Formula, Symmetry, System, Functional, Remark, Result, experimental value
PbSnSTe, "R3m, No. 160", "biaxial ε∥ = -1.5%, (0001) plane", DFT (PBEsol), -, calculated band gap 0.00 eV, -
niobium phosphide, "I41md, No. 109", -, r2SCAN meta-GGA, -, lowest optical phonon at the zone centre (negative if imaginary) 181.1 cm⁻¹, -
Hf4NbN5, R-3m, -, DFT (PBEsol), -, volume 11.2 Å³ per atom, -
ordered CoGe0.25Si0.75, "R3, No. 146", -1% [11-20] uniaxial strain, r2SCAN meta-GGA, -, mean transverse strain 0.281 %, -
InGaSTe, "Pm, No. 6", "biaxial ε∥ = +1.6%, (001) plane", DFT (PBE), -, lattice constant a 6.208 Å; lattice constant b 4.159 Å; lattice constant c 9.793 Å; density 4.523 g/cm³; mean distance to the nearest neighbour 2.557 Å; shortest distance from Ga to its first shell of neighbours 2.388 Å, -
BiTaSe4, -, "2D form, uniaxial ΔL/L0 = +1% along the in-plane direction orthogonal to a shortest lattice vector", MS2, -, density of states within about 0.2 eV of the Fermi level 0.271 states/eV per atom, -
RuCo, "P2/m, No. 10", -, DFT-LDA, -, magnetic moment 0.00 μB per atom, -
MgSnSe2, P4mm, -, DFT-LDA, -, volume 25.3 Å³ per atom, -
LaFeAl2O6, I-42m, -, DFT (PBEsol), not the ground state, magnetic moment 0.50 μB per atom, -
GeSb2S2Te2, "I-4m2, No. 119", -, r2SCAN+rVV10, -, formation energy -0.02 eV per atom, -
3R-MoSSe, R3m, -, DFT-LDA, -, volume 17.9 Å³ per atom, -
ordered Mg0.5Zn0.5O, "C2/m, No. 12", -3.6% [100] uniaxial strain, r2SCAN meta-GGA, -, calculated band gap 2.92 eV, Mg0.5Zn0.5O (alloy): band gap 4.5 eV (film)
δ-titanium nitride, -, -2% [001] uniaxial strain, MEAM (force field), -, lowest optical phonon at the zone centre (negative if imaginary) 448.1 cm⁻¹, -
Na2ZnBr4, "Pnma, No. 62", "+1.6% biaxial strain in (001), no Poisson relaxation", DFT (PBEsol), -, "hole mass (harmonic mean over directions) 1.121 m_e; energy relative to the unstrained cell 0.863 meV/atom; mean in-plane stress, positive in tension 0.449 GPa", -
Ta2WGe6, "C222, No. 21", -, DFT (PBE), -, density of states within about 0.2 eV of the Fermi level 0.305 states/eV per atom, -
LiNiO6Cl, P312, -, SevenNet-l3i5 (machine-learned potential), -, lowest optical phonon at the zone centre (negative if imaginary) -311.2 cm⁻¹, -
GeSi2, Cm, +0.75% uniaxial strain along [001], DFT (PBE), -, calculated band gap 0.40 eV, -
AgYO2, "P63/mmc, No. 194", "biaxial ε∥ = -1%, (11-20) plane", DFT (PBEsol), -, "energy relative to the unstrained cell 2.665 meV/atom; mean in-plane stress, positive in tension -2.507 GPa", -
V3MnCP2, "P-62m, No. 189", -, DFT (PBE), -, volume 11.6 Å³ per atom, -
spinel Sc2CdS4, -, in the unit cell of Lu2CdS4, DFT-LDA, -, mean distance to the nearest neighbour 2.572 Å; mean distance from the Sc site to its 6 nearest neighbours 2.602 Å, -
NbAg, "Cmme, No. 67", -, SevenNet-l3i5 (machine-learned potential), -, formation energy 0.08 eV per atom, -
tin disulfide, -, 2D form, HSEsol, -, ionization energy 7.43 eV, -
Pt2Ni2GeSi3, Pm, +1% uniaxial strain along [010], PET-OMat-S (machine-learned potential), -, "energy relative to the unstrained cell 0.251 meV/atom; uniaxial stress, positive in tension 0.693 GPa", -
tetragonal BaO2, I4/mmm, -, DFT (PBEsol), doubtful, lattice constant c 6.802 Å; shortest distance from Ba to another atom 2.661 Å, "a = 3.802, c = 6.779 Å (diffraction)"